Simulation summary

Experimentally, bulk FeB (Pnma) has a band gap of 0 eV (a metal, no gap). PBEsol predicts that the (100) surface of FeB in Cmcm (5.7 Å film) has a theoretical band gap of 0.00 eV.
optB88-vdW gives Ni2AuAgSn4 in C2/m, No. 12 a density of states N(E) averaged over approximately EF ± 0.4 eV of 0.465 states/eV per atom.
PET-OMat-S (machine-learned potential) gives Ag6P2Te7S in Pm a GH of 11.85 GPa, a VRH Young's modulus of 32.17 GPa, a highest Γ-point phonon frequency of the simulation cell of 416.9 cm^-1, an excess enthalpy over a mechanical mixture of Pmn21 Ag3PS4 and Pmn21 Ag3PTe4 of 6.806 meV per atom, a Poisson's ratio (Voigt–Reuss–Hill average) of 0.357 and a longitudinal wave velocity of the polycrystalline aggregate of 3.066 km/s.
PBEsol predicts that the (110) face of MnPt4Ni5 in P4/m, No. 83 (8.4 Å film) (remark: doubtful: the result may have an error that comes from the set-up or the analysis) has a highest spin moment of any atom of 3.205 Bohr magnetons.
HSE06 gives CuBiSF2 in Cmcm a theoretical band gap of 3.12 eV.
r2SCAN predicts that Sr_{Ba} (site 1 of 2) in Ba4La3YTe8 in R-3m, No. 166 (1 in 8) has a substitution energy E_sub of 0.42 eV.
HSE06 predicts that Sr2CuSi in R3m, No. 160 has a theoretical band gap of 0.00 eV.
PBEsol predicts that BaCo2Ga5 in Immm (remark: without LO-TO splitting) has a maximum zone-center phonon frequency (no LO-TO splitting) of 326 cm^-1.
PBEsol predicts that RuRh3Co5 in Fmm2 has a net magnetic moment μ of 0.77 μ_B/atom.
r2SCAN+SOC predicts that Pb_{Sb} in Sc6SbS4 in P21/m, No. 11 (1 in 4) (remark: doubtful: it includes the strain energy of another functional's geometry) has a substitution energy E_sub of 0.89 eV.
MACE-MPA-0 (machine-learned potential) predicts that the (010) face of PdAuBi4 in P21/c, No. 14 (10.2 Å film) has a surface energy of 0.27 J/m^2.
rSCAN gives Bi_{Sb} in ordered GaP0.75Sb0.25 in Amm2, No. 38 (1 in 4) (remark: doubtful: it includes the strain energy of another functional's geometry) a substitution energy E_sub of 0.81 eV.
HSE06 gives neutral Vac_{La} in La2Ni3P4 in P-4m2, No. 115 (36-atom cell, from the pure elements) (remark: doubtful: it includes the strain energy of another functional's geometry) a ΔEf of 5.65 eV.
r2SCAN+D3(BJ) gives I_{Se} (site 3 of 4) in PtSSe in Cm, No. 8 (25% I) a lattice parameter a of 22.70 Å, a b-axis lattice constant of 3.680 Å, a unit-cell parameter c of 6.302 Å, an average nearest-neighbor distance at the 3-coordinate dopant site of 2.794 Å and a volumetric strain based on volume per atom of 5.426 %.
HSE06 gives a (110)-oriented film of Ru4CuAl5 (about 9 Å thick ({310} on the underlying cubic axes), with Ni for the outermost Ru) a work function of 4.19 eV.
PBEsol predicts that Ca2HfZr3Ir4 in C222, No. 21 has a density of states N(E) averaged over approximately EF ± 0.4 eV of 0.637 states/eV per atom and an excess enthalpy over a mechanical mixture of I4/mmm CaHf2Ir2 and I4/mmm CaZr2Ir2 of 0.669 meV per atom.
HISS+SOC gives the (010) face of RhSnTe in P21/c, No. 14 (9.9 Å film) (remark: doubtful: the k-points may have missed a band edge, or a crossing of bands) an electron affinity χ of 4.86 eV.
WC gives Nb3WMo2 in Imma a theoretical band gap of 0.00 eV.
HSE06 predicts that neutral In_{P} (site 1 of 3) in In5AlP4Sb2 in Pmm2, No. 25 (24-atom cell) (remark: doubtful) has a total magnetization of the cell of 0.000 Bohr magnetons.
In the lab, undoped MoSe2 (P63/mmc) shows a band gap of 1.11 eV. LDA gives Zr_{Mo} in 2H-MoSe2 (1 in 8) a theoretical max. energy gap near EF of 0.474 eV and a theoretical electronic gap between occupied and empty levels of 0.000 eV.
r2SCAN+rVV10 gives neutral Vac_{Sc} (site 1 of 2) in Sc3PdAg3O8 in C2/m, No. 12 (30-atom cell, from the pure elements) a ΔEf of 12.75 eV.
r2SCAN+rVV10 predicts that neutral Vac_{H} (site 3 of 4) in ZnN2H4Te in P21, No. 4 (32-atom cell, from the pure elements) has a ΔEf of 1.72 eV.
r2SCAN predicts that a neutral As vacancy (next to 3 Al and 1 Ga) in GaAl3As3Sb in P3m1 (32-atom cell) has a mean outward relaxation of the nearest neighbours around the defect of -0.118 Å and a largest displacement of a host atom of 0.510 Å.
r2SCAN gives Zn_{In} in K2InBiBr6 in R3, No. 146 (1 in 4) a lattice parameter a of 7.982 Å, a unit-cell parameter c of 20.39 Å, an average nearest-neighbor distance at the 6-coordinate dopant site of 2.860 Å and a volumetric strain based on volume per atom of -4.085 %.